{"compound": "Ni7Si3", "space_group": "C2/m", "method": "r2SCAN", "volume [Å³/atom]": 11}
{"compound": "monoclinic BaHfSn2O7 (barium hafnium tin oxide)", "space_group": "#5", "method": "HSE06", "volume [Å³/atom]": 16}
{"compound": "Ir6Pt4NiPd", "space_group": "P-1", "method": "SevenNet-l3i5 (machine-learned potential)", "volume [Å³/atom]": 15}
{"compound": "InSbSnS", "space_group": "R3m", "method": "r2SCAN", "volume [Å³/atom]": 31}
{"compound": "Sc3Zr3MnBi2", "space_group": "P-62m", "method": "r2SCAN", "volume [Å³/atom]": 24}
{"compound": "orthorhombic Ta2NbAsP2", "space_group": "#38", "method": "r2SCAN", "volume [Å³/atom]": 16}
{"compound": "orthorhombic RhAsS", "space_group": "#31", "method": "PBEsol", "volume [Å³/atom]": 16}
{"compound": "ilmenite-type CuVO3", "space_group": "R-3", "method": "PET-OMat-S+D3(BJ) (machine-learned potential)", "volume [Å³/atom]": 10}
{"compound": "zircon-type YVO4", "method": "HSE06", "volume [Å³/atom]": 13, "measured": "volume = 13.28 Å³/atom (diffraction)"}
{"compound": "V5Cu", "space_group": "Cmmm", "method": "r²SCAN+rVV10", "volume [Å³/atom]": 13}
{"compound": "monoclinic Zr3TiMo2N6 (zirconium titanium molybdenum nitride)", "space_group": "#12", "method": "PBEsol", "volume [Å³/atom]": 11}
{"compound": "tetragonal AuSO4", "space_group": "#82", "method": "MACE-MPA-0 (machine-learned potential)", "volume [Å³/atom]": 15, "measured": "AuSO4 (Pbca): volume = 14.71 Å³/atom (diffraction)"}
{"compound": "Ni2AlSiGe2", "space_group": "P1", "method": "HSE06", "volume [Å³/atom]": 14}
{"compound": "Ta2OsRu", "space_group": "C2", "method": "PBEsol", "volume [Å³/atom]": 16}
{"compound": "tetragonal intermetallic Ag2In2Sn", "space_group": "#127", "method": "MACE-MPA-0 (machine-learned potential)", "volume [Å³/atom]": 23}
{"compound": "PdPt5Ge3", "space_group": "Amm2", "method": "PBEsol", "volume [Å³/atom]": 15}
{"compound": "monoclinic InAlP2 (indium aluminum phosphide)", "space_group": "#8", "method": "r²SCAN+rVV10", "volume [Å³/atom]": 23}
{"compound": "tetragonal LiAg3Cl4 (lithium silver chloride)", "space_group": "#121", "method": "PBEsol", "volume [Å³/atom]": 24}
{"compound": "monoclinic AlIn5Ga2Te2Se6", "space_group": "#6", "method": "PET-MAD-S 1.6+D3(BJ) (machine-learned potential)", "volume [Å³/atom]": 29}
{"compound": "tetragonal LaIrPtSi2 (lanthanum iridium platinum silicide)", "space_group": "#129", "method": "PBEsol", "volume [Å³/atom]": 18}
{"compound": "A15 Nb3Al", "space_group": "Pm-3n", "method": "LAK", "volume [Å³/atom]": 18}
{"compound": "MoCoGa", "space_group": "F-43m", "method": "r²SCAN+rVV10", "volume [Å³/atom]": 14}
{"compound": "tetragonal GaAl4N5 (gallium aluminum nitride)", "space_group": "#82", "method": "PBEsol", "volume [Å³/atom]": 11}
{"compound": "NbAl", "space_group": "P4/nmm", "method": "HSE06", "volume [Å³/atom]": 17}
{"compound": "cubic intermetallic Mg2RhAu", "space_group": "#225", "method": "PBEsol", "volume [Å³/atom]": 16}
{"compound": "triclinic Ga3AlN2P2", "space_group": "#1", "method": "r2SCAN", "volume [Å³/atom]": 15}
{"compound": "C7NH3Se", "space_group": "P1", "method": "rVV10", "volume [Å³/atom]": 12}
{"compound": "orthorhombic intermetallic MoW2Pt6Cu3", "space_group": "#65", "method": "optPBE-vdW", "volume [Å³/atom]": 15}
{"compound": "cubic Cu2CdO4 (copper cadmium oxide)", "space_group": "#227", "method": "r2SCAN", "volume [Å³/atom]": 11}
{"compound": "tetragonal ScPt2Si2 (scandium platinum silicide)", "space_group": "#129", "method": "PET-OMat-S (machine-learned potential)", "volume [Å³/atom]": 16}
{"compound": "Ga2AlAsTe3", "space_group": "Cm", "method": "MACE-MPA-0 (machine-learned potential)", "volume [Å³/atom]": 30}
{"compound": "orthorhombic intermetallic Nb3AgHg", "space_group": "#42", "method": "r²SCAN+SOC", "volume [Å³/atom]": 18}